DFT results

## monoclinic BiScO<sub>3</sub> [C2/c]
r2SCAN+rVV10 results
computed bandgap energy: 3.14 eV

## tetragonal Sr<sub>2</sub>Cu<sub>6</sub>P<sub>5</sub> [I4/mmm]
GGA-PBEsol results
volume: 15.3 Å³ per atom
expt.: volume 16.06 Å³/atom (293 K, diffraction)

## LuSnSbO6 [P312]
TASK results
TASK-calculated energy separation between the lowest direct gap and the fundamental gap: 0.06 eV

## YNbGe [P4/nmm]
revTPSS results
density ρ: 6.75 g/cm3
electronic density of states at the Fermi level N(E<sub>F</sub>): 0.56 per eV per atom

## orthorhombic K<sub>2</sub>Zr<sub>2</sub>O<sub>5</sub> [Pnna]
r2SCAN+U results
bulk modulus B<sub>0</sub>: 89 GPa

## monoclinic La<sub>2</sub>CuAu<sub>2</sub> [C2/m]
r²SCAN results
formation energy per atom: -0.70 eV per atom

## ilmenite-type MgSnO<sub>3</sub> [R-3]
AFQMC on the volume (with the RPA's size correction) results
bulk modulus K calculated with AFQMC: 154 GPa
AFQMC atomic volume: 11.25 Å³ per atom
relative change in cell volume on going from DFT to auxiliary-field QMC: -0.4 %

## RbBi2 [Fd-3m], (331) surface
r²SCAN results
surface energy per unit area: 0.21 J m⁻²

## orthorhombic MgCd<sub>2</sub>S<sub>3</sub> [Cmc2<sub>1</sub>]
r²SCAN results
formation energy per atom: -1.09 eV per atom

## Cu2SnSe2S [Cmc21], (010) surface
r²SCAN results
surface energy per unit area: 0.32 J m⁻²

## orthorhombic BaHgS<sub>2</sub> [Pmc2<sub>1</sub>]
r2SCANh results
formation energy per atom: -1.42 eV per atom

## orthorhombic MgGeN2 [Pna21], (010) surface
r²SCAN results
surface energy per unit area: 1.87 J m⁻²

## cubic Fe<sub>2</sub>Cd(100) surface [Fd-3m]
r²SCAN results
work function Φ: 4.04 eV

## tetragonal C<sub>3</sub>H<sub>6</sub>ON<sub>2</sub> [I4<sub>1</sub>/a]
diffusion Monte Carlo on cohesion (with LDA's fixed nodes) results
E<sub>coh</sub> (DMC): 4.48 eV per atom

## CuAlTeS [Cc]
r²SCAN results
bulk modulus B<sub>0</sub>: 69 GPa

## Mg2P2Se6 [R-3]
r2SCAN+rVV10 results
bulk modulus B<sub>0</sub>: 28 GPa